Simulation summary

crystal & space group & case & method & remark & result & expt. \\
\hline
monoclinic Ag1 As1 Mg1 S3 & Cc & - & MACE-MPA-0 (machine-learned potential) & - & Hill-averaged shear modulus GH 13.73 GPa; Hill-averaged Young's modulus 36.40 GPa; polycrystalline Poisson's ratio ν (Hill average) 0.326; polycrystalline longitudinal elastic wave velocity vl 3.820 km s⁻¹; vt (polycrystal) 1.942 km s⁻¹; Debye temperature ΘD from the average sound velocity 227.7 K & - \\
hexagonal Be1 F4 K1 Na1 & P6_3 & - & MS2 & - & electron effective mass 0.65 m_e & - \\
orthorhombic Hf1 O8 Ti1 Zr2 & Cmmm & - & HSE06 & - & theoretical lowest direct bandgap 4.156 eV & - \\
cubic Fe1 Nb4 S8 & F-43m & - & PBEsol & - & theoretical Eg 0.00 eV & - \\
tetragonal O2 Pb1 S1 Sn1 & P4/mmm & - & PBE & - & heat of formation -0.87 eV/atom & - \\
TaVN2 & Imm2 & on the lattice of TaNbN2 & PBEsol & - & DOS within ~0.2 eV of EF 0.097 states/eV per atom & - \\
monoclinic As2 I2 Sc1 V1 & Cm & - & PBE+D3(BJ) & - & heat of formation -0.65 eV/atom & - \\
monoclinic Al2 As5 Ga2 In1 & Cm & - & HSE06@PBE & - & theoretical Eg 1.50 eV & - \\
PbSnO3 & P4mm & on the lattice of PbTiO3 & HSE06 & - & theoretical lowest direct bandgap 3.931 eV & unstrained PbSnO3 (Fd-3m): band gap = 2.8 eV (powder, UV-vis diffuse reflectance) \\
tetragonal F2 S1 Ti1 & P4/mmm & lattice parameters set to HfSF2 values & PET-OMAD-S (machine-learned potential) & - & elastic constant C44 33.18 GPa; polycrystalline Poisson's ratio ν (Hill average) 0.162; polycrystalline longitudinal elastic wave velocity vl 6.377 km s⁻¹; vt (polycrystal) 4.049 km s⁻¹; Debye temperature ΘD from the average sound velocity 485.2 K & - \\
Br2 Ni1 & - & sheet & PBE & - & IP 6.03 eV & - \\
NiAg3 & P4/mmm & - & MACE-MPA-0 (machine-learned potential) & without LO-TO splitting & ω_max(Γ) 178 cm⁻¹ & - \\